First-principles data

With HSE, we obtain for a neutral sulfur-on-selenium antisite defect (site 2 of 3) in Pb5Mg2S4Se3 in R3m, no. 160 (supercell of 42 atoms) a theoretical maximum gap around the Fermi energy of 0.829 eV and a theoretical highest occupied to lowest unoccupied eigenvalue gap of 0.829 eV.

With WC, we obtain for zircon-type VScO4 a theoretical maximum gap around the Fermi energy of 2.572 eV and a theoretical highest occupied to lowest unoccupied eigenvalue gap of 2.572 eV. In the lab, it shows an optical gap of 3.49 eV (77 K, lowest band of the luminescence excitation spectrum).

Calculations on nitrogen incorporated on the oxygen sublattice (4-fold site) in AgKCO3 in Ibca, no. 73 (1/12 substitution) with DD-r2SCANH yield a theoretical maximum gap around the Fermi energy of 4.406 eV, a theoretical highest occupied to lowest unoccupied eigenvalue gap of 4.406 eV, a total magnetization of the cell of 1 Bohr magnetons and a maximum spin magnetic moment on a single atom of 0.612 Bohr magnetons.

With HSE, we obtain for strontium incorporated on the lutetium sublattice (site 2 of 3) in Lu3YLa2O9 in P3m1, no. 156 (1/9 substitution) a theoretical maximum gap around the Fermi energy of 5.056 eV, a theoretical highest occupied to lowest unoccupied eigenvalue gap of 0.000 eV, a total magnetization of the cell of 1 Bohr magnetons and a maximum spin magnetic moment on a single atom of 0.192 Bohr magnetons.

Calculations on Cd substituting for Bi in tetragonal scheelite BiVO4 in I41/a (1 in 4) with HSE yield a theoretical maximum gap around the Fermi energy of 3.018 eV and a theoretical highest occupied to lowest unoccupied eigenvalue gap of 0.000 eV.

With HSE, we obtain for gallium incorporated on the aluminum sublattice in AlInSc4N6 in P2/m, no. 10 (1/4 substitution) a theoretical maximum gap around the Fermi energy of 1.952 eV and a theoretical highest occupied to lowest unoccupied eigenvalue gap of 1.952 eV.

Calculations on gallium incorporated on the molybdenum sublattice in wolframite-type MoMgO4 (1/4 substitution) with HSE yield a theoretical maximum gap around the Fermi energy of 1.211 eV, a total magnetization of the cell of 3 Bohr magnetons and a maximum spin magnetic moment on a single atom of 0.836 Bohr magnetons. When MoMgO4 (C2/m) is measured, the optical gap is 4.97 eV (the energy at which the edge's Urbach tails converge, from 100 to 500 K, by optical absorption, on a single crystal).

With HSE, we obtain for scandium incorporated on the calcium sublattice (4-fold site) in PdCa4N2 in Cmcm, no. 63 (1/16 substitution) a theoretical maximum gap around the Fermi energy of 0.345 eV and a theoretical highest occupied to lowest unoccupied eigenvalue gap of 0.000 eV.

Calculations on a neutral oxygen vacancy defect (site 1 of 2) in LiCO2 in P21/c, no. 14 (supercell of 32 atoms) with HSE (remark: doubtful) yield a theoretical maximum gap around the Fermi energy of 2.968 eV.

Calculations on kesterite SnZnCu2Se4 in I-4, no. 82 with HSE (remark: doubtful) yield a theoretical maximum gap around the Fermi energy of 0.876 eV. As measured, SnZnCu2Se4 (I-4) has a band gap of 1.04 eV.

Calculations on Ag4Te11SI4 in P1 (middle pair) with AM05 yield a theoretical maximum gap around the Fermi energy of 1.063 eV and a theoretical highest occupied to lowest unoccupied eigenvalue gap of 1.063 eV.

Calculations on gallium incorporated on the aluminum sublattice (4-fold site) in Al2Ca2O5 in Fmmm, no. 69 (1/8 substitution) with HSE yield a theoretical maximum gap around the Fermi energy of 4.911 eV and a theoretical highest occupied to lowest unoccupied eigenvalue gap of 4.911 eV.

With PBEsol0, we obtain for Ga5NbSe9 in P1, no. 1 (dopants far apart) a theoretical maximum gap around the Fermi energy of 1.950 eV, a theoretical highest occupied to lowest unoccupied eigenvalue gap of 1.950 eV, a total magnetization of the cell of 4 Bohr magnetons and a maximum spin magnetic moment on a single atom of 1.277 Bohr magnetons.

With TASK, we obtain for a neutral Ga interstitial in Ga3Al4P2As5 in R3m (56-atom cell) a theoretical maximum gap around the Fermi energy of 1.179 eV and a theoretical highest occupied to lowest unoccupied eigenvalue gap of 0.000 eV.

Calculations on arsenic incorporated on the oxygen sublattice in cubic spinel Ga2ZnO4 (1/16 substitution) with DFT-LDA (remark: doubtful) yield a theoretical maximum gap around the Fermi energy of 0.570 eV.

With DD-RSH-CAM, we obtain for Bi substituting for Ti in TiC2O6 in P21/c (1 in 4) (remark: doubtful) a theoretical maximum gap around the Fermi energy of 2.427 eV.

Calculations on Cd2ZnS2Se in Cm with HSE yield a theoretical maximum gap around the Fermi energy of 1.885 eV and a theoretical highest occupied to lowest unoccupied eigenvalue gap of 1.885 eV.

Calculations on a neutral polonium interstitial in zincblende BePo in F-43m, no. 216 (supercell of 32 atoms) with GGA-PBEsol (remark: doubtful: the moment doesn't fit the electron count, so bands are partly filled on this k-mesh) yield a theoretical maximum gap around the Fermi energy of 0.594 eV and a theoretical highest occupied to lowest unoccupied eigenvalue gap of 0.000 eV.

Calculations on Bi substituting for Sn in HfSnS2Se2 in P-3m1 (1 in 4) with r2SCAN50 (remark: doubtful: the moment doesn't fit the electron count, so bands are partly filled on this k-mesh) yield a theoretical maximum gap around the Fermi energy of 0.608 eV, a theoretical highest occupied to lowest unoccupied eigenvalue gap of 0.000 eV, a total magnetization of the cell of 0.500 Bohr magnetons and a maximum spin magnetic moment on a single atom of 0.090 Bohr magnetons.

Calculations on Al3GaIn4N8 in Pm, no. 6 with r2SCAN+rVV10 yield a theoretical maximum gap around the Fermi energy of 1.314 eV and a theoretical highest occupied to lowest unoccupied eigenvalue gap of 1.314 eV.

With AM05, we obtain for AlCd2AgS4 in I-42m, no. 121 a theoretical maximum gap around the Fermi energy of 1.342 eV and a theoretical highest occupied to lowest unoccupied eigenvalue gap of 1.342 eV.

Calculations on arsenic incorporated on the selenium sublattice (site 1 of 2) in Ca5SrSe6 in C2/m, no. 12 (1/18 substitution) with r²SCAN yield a theoretical maximum gap around the Fermi energy of 1.645 eV and a theoretical highest occupied to lowest unoccupied eigenvalue gap of 0.224 eV.

Calculations on Cs2SeS2 in Cmc21 with mBEEF yield a theoretical maximum gap around the Fermi energy of 1.731 eV and a theoretical highest occupied to lowest unoccupied eigenvalue gap of 1.731 eV.

With RS-DDH, we obtain for Sn2K2S5 in C2/c, no. 15 a theoretical maximum gap around the Fermi energy of 2.818 eV and a theoretical highest occupied to lowest unoccupied eigenvalue gap of 2.818 eV. When it is measured, the band gap is 2.36 eV (monoclinic).

With r²SCAN, we obtain for a neutral sulfur vacancy defect in FeKSSe in P2, no. 3 (supercell of 32 atoms) a theoretical maximum gap around the Fermi energy of 0.925 eV and a theoretical highest occupied to lowest unoccupied eigenvalue gap of 0.925 eV.

With HSE, we obtain for magnesium incorporated on the gallium sublattice in Ga2InAs2Sb in I-4m2, no. 119 (1/10 substitution) a theoretical maximum gap around the Fermi energy of 0.402 eV and a theoretical highest occupied to lowest unoccupied eigenvalue gap of 0.000 eV.

With LAK, we obtain for germanium incorporated on the oxygen sublattice (site 3 of 4) in Al4Bi2O9 in Pbam, no. 55 (1/18 substitution) a theoretical maximum gap around the Fermi energy of 1.371 eV and a theoretical highest occupied to lowest unoccupied eigenvalue gap of 0.031 eV.

With DD-r2SCANH, we obtain for InSiTe3 in P-31m a theoretical maximum gap around the Fermi energy of 1.115 eV and a theoretical highest occupied to lowest unoccupied eigenvalue gap of 1.115 eV.

Calculations on selenium incorporated on the oxygen sublattice (site 6 of 6) in NbLaCa2O6 in Pc, no. 7 (1/24 substitution) with DD-RSH-CAM yield a theoretical maximum gap around the Fermi energy of 5.367 eV and a theoretical highest occupied to lowest unoccupied eigenvalue gap of 5.367 eV.

With r2SCAN+D3(BJ), we obtain for Ga3In5TeSe7 in P3m1, no. 156 a theoretical maximum gap around the Fermi energy of 0.392 eV and a theoretical highest occupied to lowest unoccupied eigenvalue gap of 0.392 eV.

Calculations on Sb substituting for As (site 3 of 3) in Ga7P2As5 in I-4m2 (1 in 10) with AM05 yield a theoretical maximum gap around the Fermi energy of 0.741 eV and a theoretical highest occupied to lowest unoccupied eigenvalue gap of 0.741 eV.

Calculations on iridium incorporated on the germanium sublattice in ZrGeO4 in C2/c, no. 15 (1/4 substitution) with HSE yield a theoretical maximum gap around the Fermi energy of 1.874 eV, a theoretical highest occupied to lowest unoccupied eigenvalue gap of 1.874 eV, a total magnetization of the cell of 1 Bohr magnetons and a maximum spin magnetic moment on a single atom of 0.707 Bohr magnetons.